Simulation summary

* SnCu$_{4}$SiS$_{6}$ in Cm, no. 8: DFT (PBEsol) bulk modulus K 83 GPa
* TiSnO$_{3}$ in P2$_{1}$/m, no. 11, (010) facet, 5.6-Å-thick slab: DFT (PBEsol) calculated bandgap energy 2.29 eV; vs measured: bulk TiSnO3 (R-3): band gap = 1.82 eV (powder, diffuse reflectance)
* Nb4W2RuCu in R-3m, neutral W vacancy, 32-atom cell: r2SCAN meta-GGA density of states N(E) averaged over approximately E$_{F}$ ± 0.4 eV 0.592 states/eV per atom
* ZrHfGe$_{2}$As$_{2}$ in P4mm, no. 99, Hf$_{Zr}^{0}$ center, supercell size: 24 atoms: SCAN+rVV10 density of states N(E) averaged over approximately E$_{F}$ ± 0.4 eV 0.325 states/eV per atom